ZnP2N4 [No. 82], temperature: 300 by HSE06 → lattice thermal conductivity along the most conductive direction at 300 K from the Boltzmann transport equation with HSE06 39.31 W/(m·K), κ_L,avg (300 K, isotopically pure, BTE, HSE06) 36.35 W/(m·K), τ_4ph⁻¹/τ_tot⁻¹ for heat-carrying phonons at T = 300 K (HSE06, Boltzmann equation) 4.0 %, phonon MFP at 50% of cumulative κ_L at 300 K from the HSE06 Boltzmann transport equation 343.0 nm, lattice thermal conductivity κ_a at 300 K (Boltzmann transport, HSE06 hybrid functional) 32.81 W/(m·K), lattice thermal conductivity along the b axis at 300 K from the Boltzmann transport equation with HSE06 32.81 W/(m·K)
Cd2TeS [No. 122], temperature: 300 by HSE06 → lattice thermal conductivity along the most conductive direction at 300 K from the Boltzmann transport equation with HSE06 5.37 W/(m·K), κ_L,avg (300 K, isotopically pure, BTE, HSE06) 5.45 W/(m·K), τ_4ph⁻¹/τ_tot⁻¹ for heat-carrying phonons at T = 300 K (HSE06, Boltzmann equation) 19.9 %, phonon MFP at 50% of cumulative κ_L at 300 K from the HSE06 Boltzmann transport equation 177.8 nm, lattice thermal conductivity κ_a at 300 K (Boltzmann transport, HSE06 hybrid functional) 5.37 W/(m·K), lattice thermal conductivity along the b axis at 300 K from the Boltzmann transport equation with HSE06 5.37 W/(m·K)
CsRbGa2TaO5(AsO4) [No. 6] by HSE06 → lattice thermal conductivity along the most conductive direction at 300 K from the Boltzmann transport equation with HSE06 0.98 W/(m·K)
CuPN2 [I-42d], temperature: 300 by HSE06 → lattice thermal conductivity along the most conductive direction at 300 K from the Boltzmann transport equation with HSE06 21.44 W/(m·K), κ_L,avg (300 K, isotopically pure, BTE, HSE06) 19.46 W/(m·K), τ_4ph⁻¹/τ_tot⁻¹ for heat-carrying phonons at T = 300 K (HSE06, Boltzmann equation) 16.6 %, phonon MFP at 50% of cumulative κ_L at 300 K from the HSE06 Boltzmann transport equation 561.2 nm, lattice thermal conductivity κ_a at 300 K (Boltzmann transport, HSE06 hybrid functional) 18.39 W/(m·K), lattice thermal conductivity along the b axis at 300 K from the Boltzmann transport equation with HSE06 18.39 W/(m·K)
SnW2O8 [No. 13] by HSE06 → lattice thermal conductivity along the most conductive direction at 300 K from the Boltzmann transport equation with HSE06 10.67 W/(m·K)
BaLaBiTe [No. 123], temperature: 300 by HSE06 → lattice thermal conductivity along the most conductive direction at 300 K from the Boltzmann transport equation with HSE06 4.49 W/(m·K), κ_L,avg (300 K, isotopically pure, BTE, HSE06) 4.43 W/(m·K), relative weight of four-phonon processes in the scattering of heat-conducting phonons at 300 K with the HSE06 hybrid functional 21 %, phonon MFP at 50% of cumulative κ_L at 300 K from the HSE06 Boltzmann transport equation 26.5 nm, lattice thermal conductivity κ_a at 300 K (Boltzmann transport, HSE06 hybrid functional) 4.49 W/(m·K), lattice thermal conductivity along the b axis at 300 K from the Boltzmann transport equation with HSE06 4.49 W/(m·K)
VO2 [I4/m], temperature: 300 by HSE06 (remark: without scattering by spins) → lattice thermal conductivity along the most conductive direction at 300 K from the Boltzmann transport equation with HSE06 18.53 W/(m·K), κ_L,avg (300 K, isotopically pure, BTE, HSE06) 12.00 W/(m·K), lattice thermal conductivity κ_a at 300 K (Boltzmann transport, HSE06 hybrid functional) 8.72 W/(m·K), lattice thermal conductivity along the b axis at 300 K from the Boltzmann transport equation with HSE06 8.72 W/(m·K), BTE-predicted c-direction phonon thermal conductivity κ_ph at 300 K in HSE06 18.53 W/(m·K) [expt.: VO2 (P21/c): thermal conductivity 3.5 W/(m K) (polycrystal, 99% dense, 295 K, laser flash)]
K2Cu3(SeO3)4 [P-1], temperature: 300 by HSE06 (remark: without scattering by spins) → lattice thermal conductivity along the most conductive direction at 300 K from the Boltzmann transport equation with HSE06 1.08 W/(m·K), κ_L,avg (300 K, isotopically pure, BTE, HSE06) 0.74 W/(m·K), lattice thermal conductivity κ_a at 300 K (Boltzmann transport, HSE06 hybrid functional) 0.76 W/(m·K), lattice thermal conductivity along the b axis at 300 K from the Boltzmann transport equation with HSE06 0.83 W/(m·K), BTE-predicted c-direction phonon thermal conductivity κ_ph at 300 K in HSE06 0.43 W/(m·K)
Cu2BeSiS4 [I-4], temperature: 300 by HSE06 → lattice thermal conductivity along the most conductive direction at 300 K from the Boltzmann transport equation with HSE06 7.04 W/(m·K), κ_L,avg (300 K, isotopically pure, BTE, HSE06) 6.82 W/(m·K), τ_4ph⁻¹/τ_tot⁻¹ for heat-carrying phonons at T = 300 K (HSE06, Boltzmann equation) 12.4 %, phonon MFP at 50% of cumulative κ_L at 300 K from the HSE06 Boltzmann transport equation 212.0 nm, lattice thermal conductivity κ_a at 300 K (Boltzmann transport, HSE06 hybrid functional) 6.66 W/(m·K), lattice thermal conductivity along the b axis at 300 K from the Boltzmann transport equation with HSE06 6.66 W/(m·K)
Cd2AsI [No. 122], temperature: 300 by HSE06+D3 → lattice thermal conductivity along the most conductive direction at 300 K from the Boltzmann transport equation with HSE06 0.88 W/(m·K), κ_L,avg (300 K, isotopically pure, BTE, HSE06) 0.84 W/(m·K), τ_4ph⁻¹/τ_tot⁻¹ for heat-carrying phonons at T = 300 K (HSE06, Boltzmann equation) 39.1 %, phonon MFP at 50% of cumulative κ_L at 300 K from the HSE06 Boltzmann transport equation 21.4 nm, lattice thermal conductivity κ_a at 300 K (Boltzmann transport, HSE06 hybrid functional) 0.83 W/(m·K), lattice thermal conductivity along the b axis at 300 K from the Boltzmann transport equation with HSE06 0.83 W/(m·K)
LaAlTeO6 [No. 149], temperature: 300 by HSE06 → lattice thermal conductivity along the most conductive direction at 300 K from the Boltzmann transport equation with HSE06 9.03 W/(m·K), κ_L,avg (300 K, isotopically pure, BTE, HSE06) 8.52 W/(m·K), τ_4ph⁻¹/τ_tot⁻¹ for heat-carrying phonons at T = 300 K (HSE06, Boltzmann equation) 4.0 %, phonon MFP at 50% of cumulative κ_L at 300 K from the HSE06 Boltzmann transport equation 30.8 nm, lattice thermal conductivity κ_a at 300 K (Boltzmann transport, HSE06 hybrid functional) 9.03 W/(m·K), lattice thermal conductivity along the b axis at 300 K from the Boltzmann transport equation with HSE06 9.03 W/(m·K)
BaGa2SnO6 [No. 12], temperature: 300 by HSE06 → lattice thermal conductivity along the most conductive direction at 300 K from the Boltzmann transport equation with HSE06 7.67 W/(m·K), κ_L,avg (300 K, isotopically pure, BTE, HSE06) 5.98 W/(m·K), τ_4ph⁻¹/τ_tot⁻¹ for heat-carrying phonons at T = 300 K (HSE06, Boltzmann equation) 5.9 %, phonon MFP at 50% of cumulative κ_L at 300 K from the HSE06 Boltzmann transport equation 15.4 nm, lattice thermal conductivity κ_a at 300 K (Boltzmann transport, HSE06 hybrid functional) 7.66 W/(m·K), lattice thermal conductivity along the b axis at 300 K from the Boltzmann transport equation with HSE06 6.02 W/(m·K)
Bi2Ti2O7 [No. 19] by HSE06 → lattice thermal conductivity along the most conductive direction at 300 K from the Boltzmann transport equation with HSE06 1.46 W/(m·K)
GaAlO3 [No. 161], temperature: 300 by HSE06 → lattice thermal conductivity along the most conductive direction at 300 K from the Boltzmann transport equation with HSE06 18.71 W/(m·K), κ_L,avg (300 K, isotopically pure, BTE, HSE06) 16.79 W/(m·K), τ_4ph⁻¹/τ_tot⁻¹ for heat-carrying phonons at T = 300 K (HSE06, Boltzmann equation) 3.3 %, phonon MFP at 50% of cumulative κ_L at 300 K from the HSE06 Boltzmann transport equation 81.0 nm, lattice thermal conductivity κ_a at 300 K (Boltzmann transport, HSE06 hybrid functional) 15.64 W/(m·K), lattice thermal conductivity along the b axis at 300 K from the Boltzmann transport equation with HSE06 15.64 W/(m·K)
RbCuTeSe3 [P212121], temperature: 300 by HSE06 → lattice thermal conductivity along the most conductive direction at 300 K from the Boltzmann transport equation with HSE06 0.62 W/(m·K), κ_L,avg (300 K, isotopically pure, BTE, HSE06) 0.35 W/(m·K), τ_4ph⁻¹/τ_tot⁻¹ for heat-carrying phonons at T = 300 K (HSE06, Boltzmann equation) 12.9 %, phonon MFP at 50% of cumulative κ_L at 300 K from the HSE06 Boltzmann transport equation 6.2 nm, lattice thermal conductivity κ_a at 300 K (Boltzmann transport, HSE06 hybrid functional) 0.62 W/(m·K), lattice thermal conductivity along the b axis at 300 K from the Boltzmann transport equation with HSE06 0.27 W/(m·K)
Tb4Hf3O12 [No. 2], temperature: 300 by HSE06 → lattice thermal conductivity along the most conductive direction at 300 K from the Boltzmann transport equation with HSE06 3.27 W/(m·K), κ_L,avg (300 K, isotopically pure, BTE, HSE06) 2.79 W/(m·K), τ_4ph⁻¹/τ_tot⁻¹ for heat-carrying phonons at T = 300 K (HSE06, Boltzmann equation) 14.0 %, phonon MFP at 50% of cumulative κ_L at 300 K from the HSE06 Boltzmann transport equation 34.5 nm, lattice thermal conductivity κ_a at 300 K (Boltzmann transport, HSE06 hybrid functional) 2.82 W/(m·K), lattice thermal conductivity along the b axis at 300 K from the Boltzmann transport equation with HSE06 2.89 W/(m·K)
K2Na9LiAl2As6 [No. 1], temperature: 300 by HSE06 → lattice thermal conductivity along the most conductive direction at 300 K from the Boltzmann transport equation with HSE06 0.63 W/(m·K), κ_L,avg (300 K, isotopically pure, BTE, HSE06) 0.56 W/(m·K), τ_4ph⁻¹/τ_tot⁻¹ for heat-carrying phonons at T = 300 K (HSE06, Boltzmann equation) 17.1 %, phonon MFP at 50% of cumulative κ_L at 300 K from the HSE06 Boltzmann transport equation 8.9 nm, lattice thermal conductivity κ_a at 300 K (Boltzmann transport, HSE06 hybrid functional) 0.61 W/(m·K), lattice thermal conductivity along the b axis at 300 K from the Boltzmann transport equation with HSE06 0.59 W/(m·K)
spinel MgGa2O4 [Fd-3m], temperature: 300 by HSE06 → lattice thermal conductivity along the most conductive direction at 300 K from the Boltzmann transport equation with HSE06 22.40 W/(m·K), κ_L,avg (300 K, isotopically pure, BTE, HSE06) 22.66 W/(m·K), τ_4ph⁻¹/τ_tot⁻¹ for heat-carrying phonons at T = 300 K (HSE06, Boltzmann equation) 2.9 %, phonon MFP at 50% of cumulative κ_L at 300 K from the HSE06 Boltzmann transport equation 151.4 nm, lattice thermal conductivity κ_a at 300 K (Boltzmann transport, HSE06 hybrid functional) 22.40 W/(m·K), lattice thermal conductivity along the b axis at 300 K from the Boltzmann transport equation with HSE06 22.40 W/(m·K) [expt.: thermal conductivity 16.26 W/(m K) (spinel, single crystal, 298 K)]
Cs7Cu7O12(O2)2 [No. 12], temperature: 300 by HSE06 → lattice thermal conductivity along the most conductive direction at 300 K from the Boltzmann transport equation with HSE06 0.70 W/(m·K), κ_L,avg (300 K, isotopically pure, BTE, HSE06) 0.59 W/(m·K), τ_4ph⁻¹/τ_tot⁻¹ for heat-carrying phonons at T = 300 K (HSE06, Boltzmann equation) 24.2 %, phonon MFP at 50% of cumulative κ_L at 300 K from the HSE06 Boltzmann transport equation 10.1 nm, lattice thermal conductivity κ_a at 300 K (Boltzmann transport, HSE06 hybrid functional) 0.63 W/(m·K), lattice thermal conductivity along the b axis at 300 K from the Boltzmann transport equation with HSE06 0.56 W/(m·K)
HoCo3O6 [No. 12], temperature: 300 by HSE06 → lattice thermal conductivity along the most conductive direction at 300 K from the Boltzmann transport equation with HSE06 45.66 W/(m·K), κ_L,avg (300 K, isotopically pure, BTE, HSE06) 31.98 W/(m·K), τ_4ph⁻¹/τ_tot⁻¹ for heat-carrying phonons at T = 300 K (HSE06, Boltzmann equation) 3.3 %, phonon MFP at 50% of cumulative κ_L at 300 K from the HSE06 Boltzmann transport equation 36.2 nm, lattice thermal conductivity κ_a at 300 K (Boltzmann transport, HSE06 hybrid functional) 45.65 W/(m·K), lattice thermal conductivity along the b axis at 300 K from the Boltzmann transport equation with HSE06 36.64 W/(m·K)
CsHg2AlSe4 [No. 152], temperature: 300 by HSE06 → lattice thermal conductivity along the most conductive direction at 300 K from the Boltzmann transport equation with HSE06 0.47 W/(m·K), κ_L,avg (300 K, isotopically pure, BTE, HSE06) 0.36 W/(m·K), τ_4ph⁻¹/τ_tot⁻¹ for heat-carrying phonons at T = 300 K (HSE06, Boltzmann equation) 20.0 %, phonon MFP at 50% of cumulative κ_L at 300 K from the HSE06 Boltzmann transport equation 5.5 nm, lattice thermal conductivity κ_a at 300 K (Boltzmann transport, HSE06 hybrid functional) 0.47 W/(m·K), lattice thermal conductivity along the b axis at 300 K from the Boltzmann transport equation with HSE06 0.47 W/(m·K)
Ge5P6 [No. 12], temperature: 300 by HSE06 → lattice thermal conductivity along the most conductive direction at 300 K from the Boltzmann transport equation with HSE06 49.67 W/(m·K), κ_L,avg (300 K, isotopically pure, BTE, HSE06) 23.98 W/(m·K), τ_4ph⁻¹/τ_tot⁻¹ for heat-carrying phonons at T = 300 K (HSE06, Boltzmann equation) 8.6 %, phonon MFP at 50% of cumulative κ_L at 300 K from the HSE06 Boltzmann transport equation 129.1 nm, lattice thermal conductivity κ_a at 300 K (Boltzmann transport, HSE06 hybrid functional) 6.68 W/(m·K), lattice thermal conductivity along the b axis at 300 K from the Boltzmann transport equation with HSE06 49.67 W/(m·K)
Ca2Ge3O8 [No. 12], temperature: 300 by HSE06 → lattice thermal conductivity along the most conductive direction at 300 K from the Boltzmann transport equation with HSE06 9.97 W/(m·K), κ_L,avg (300 K, isotopically pure, BTE, HSE06) 7.59 W/(m·K), τ_4ph⁻¹/τ_tot⁻¹ for heat-carrying phonons at T = 300 K (HSE06, Boltzmann equation) 5.9 %, phonon MFP at 50% of cumulative κ_L at 300 K from the HSE06 Boltzmann transport equation 41.4 nm, lattice thermal conductivity κ_a at 300 K (Boltzmann transport, HSE06 hybrid functional) 7.29 W/(m·K), lattice thermal conductivity along the b axis at 300 K from the Boltzmann transport equation with HSE06 6.01 W/(m·K)
RbScO2 [P63/mmc], temperature: 300 by HSE06 → lattice thermal conductivity along the most conductive direction at 300 K from the Boltzmann transport equation with HSE06 9.42 W/(m·K), κ_L,avg (300 K, isotopically pure, BTE, HSE06) 8.57 W/(m·K), τ_4ph⁻¹/τ_tot⁻¹ for heat-carrying phonons at T = 300 K (HSE06, Boltzmann equation) 9.0 %, phonon MFP at 50% of cumulative κ_L at 300 K from the HSE06 Boltzmann transport equation 16.1 nm, lattice thermal conductivity κ_a at 300 K (Boltzmann transport, HSE06 hybrid functional) 9.42 W/(m·K), lattice thermal conductivity along the b axis at 300 K from the Boltzmann transport equation with HSE06 9.42 W/(m·K)
La4O4(SeO3)Se [P-1], temperature: 300 by HSE06 → lattice thermal conductivity along the most conductive direction at 300 K from the Boltzmann transport equation with HSE06 1.30 W/(m·K), κ_L,avg (300 K, isotopically pure, BTE, HSE06) 1.06 W/(m·K), τ_4ph⁻¹/τ_tot⁻¹ for heat-carrying phonons at T = 300 K (HSE06, Boltzmann equation) 22.9 %, phonon MFP at 50% of cumulative κ_L at 300 K from the HSE06 Boltzmann transport equation 7.0 nm, lattice thermal conductivity κ_a at 300 K (Boltzmann transport, HSE06 hybrid functional) 1.29 W/(m·K), lattice thermal conductivity along the b axis at 300 K from the Boltzmann transport equation with HSE06 1.24 W/(m·K)
4H-GaP [No. 186], temperature: 300 by HSE06 → lattice thermal conductivity along the most conductive direction at 300 K from the Boltzmann transport equation with HSE06 102.97 W/(m·K), κ_L,avg (300 K, isotopically pure, BTE, HSE06) 106.29 W/(m·K), τ_4ph⁻¹/τ_tot⁻¹ for heat-carrying phonons at T = 300 K (HSE06, Boltzmann equation) 16.0 %, phonon MFP at 50% of cumulative κ_L at 300 K from the HSE06 Boltzmann transport equation 1002.0 nm, lattice thermal conductivity κ_a at 300 K (Boltzmann transport, HSE06 hybrid functional) 102.97 W/(m·K), lattice thermal conductivity along the b axis at 300 K from the Boltzmann transport equation with HSE06 102.97 W/(m·K) [expt.: GaP (F-43m): thermal conductivity 110 W/(m K) (298 K, undoped)]
SmBiAl2Mo2O12 [No. 4], temperature: 300 by HSE06 → lattice thermal conductivity along the most conductive direction at 300 K from the Boltzmann transport equation with HSE06 2.83 W/(m·K), κ_L,avg (300 K, isotopically pure, BTE, HSE06) 2.38 W/(m·K), τ_4ph⁻¹/τ_tot⁻¹ for heat-carrying phonons at T = 300 K (HSE06, Boltzmann equation) 12.4 %, phonon MFP at 50% of cumulative κ_L at 300 K from the HSE06 Boltzmann transport equation 11.8 nm, lattice thermal conductivity κ_a at 300 K (Boltzmann transport, HSE06 hybrid functional) 2.45 W/(m·K), lattice thermal conductivity along the b axis at 300 K from the Boltzmann transport equation with HSE06 2.83 W/(m·K)
Na2Cd3SnO6 [No. 151], temperature: 300 by HSE06 → lattice thermal conductivity along the most conductive direction at 300 K from the Boltzmann transport equation with HSE06 2.12 W/(m·K), κ_L,avg (300 K, isotopically pure, BTE, HSE06) 1.87 W/(m·K), τ_4ph⁻¹/τ_tot⁻¹ for heat-carrying phonons at T = 300 K (HSE06, Boltzmann equation) 11.5 %, phonon MFP at 50% of cumulative κ_L at 300 K from the HSE06 Boltzmann transport equation 9.3 nm, lattice thermal conductivity κ_a at 300 K (Boltzmann transport, HSE06 hybrid functional) 2.12 W/(m·K), lattice thermal conductivity along the b axis at 300 K from the Boltzmann transport equation with HSE06 2.12 W/(m·K)
LaCu2BS4 [No. 152], temperature: 300 by HSE06 → lattice thermal conductivity along the most conductive direction at 300 K from the Boltzmann transport equation with HSE06 2.98 W/(m·K), κ_L,avg (300 K, isotopically pure, BTE, HSE06) 2.88 W/(m·K), τ_4ph⁻¹/τ_tot⁻¹ for heat-carrying phonons at T = 300 K (HSE06, Boltzmann equation) 5.1 %, phonon MFP at 50% of cumulative κ_L at 300 K from the HSE06 Boltzmann transport equation 66.1 nm, lattice thermal conductivity κ_a at 300 K (Boltzmann transport, HSE06 hybrid functional) 2.98 W/(m·K), lattice thermal conductivity along the b axis at 300 K from the Boltzmann transport equation with HSE06 2.98 W/(m·K)
ZnB2O4 [No. 82], temperature: 300 by HSE06 → lattice thermal conductivity along the most conductive direction at 300 K from the Boltzmann transport equation with HSE06 29.41 W/(m·K), κ_L,avg (300 K, isotopically pure, BTE, HSE06) 30.32 W/(m·K), τ_4ph⁻¹/τ_tot⁻¹ for heat-carrying phonons at T = 300 K (HSE06, Boltzmann equation) 4.8 %, phonon MFP at 50% of cumulative κ_L at 300 K from the HSE06 Boltzmann transport equation 234.4 nm, lattice thermal conductivity κ_a at 300 K (Boltzmann transport, HSE06 hybrid functional) 28.81 W/(m·K), lattice thermal conductivity along the b axis at 300 K from the Boltzmann transport equation with HSE06 28.81 W/(m·K)
Si7P8 [No. 12], temperature: 300 by HSE06 → lattice thermal conductivity along the most conductive direction at 300 K from the Boltzmann transport equation with HSE06 62.57 W/(m·K), κ_L,avg (300 K, isotopically pure, BTE, HSE06) 30.85 W/(m·K), τ_4ph⁻¹/τ_tot⁻¹ for heat-carrying phonons at T = 300 K (HSE06, Boltzmann equation) 9.0 %, phonon MFP at 50% of cumulative κ_L at 300 K from the HSE06 Boltzmann transport equation 154.8 nm, lattice thermal conductivity κ_a at 300 K (Boltzmann transport, HSE06 hybrid functional) 2.44 W/(m·K), lattice thermal conductivity along the b axis at 300 K from the Boltzmann transport equation with HSE06 62.57 W/(m·K)
Tl2VO3 [No. 11], temperature: 300 by HSE06 (remark: without scattering by spins, k-mesh untested) → lattice thermal conductivity along the most conductive direction at 300 K from the Boltzmann transport equation with HSE06 1.16 W/(m·K), κ_L,avg (300 K, isotopically pure, BTE, HSE06) 0.83 W/(m·K), lattice thermal conductivity κ_a at 300 K (Boltzmann transport, HSE06 hybrid functional) 0.74 W/(m·K), lattice thermal conductivity along the b axis at 300 K from the Boltzmann transport equation with HSE06 1.16 W/(m·K), BTE-predicted c-direction phonon thermal conductivity κ_ph at 300 K in HSE06 0.59 W/(m·K)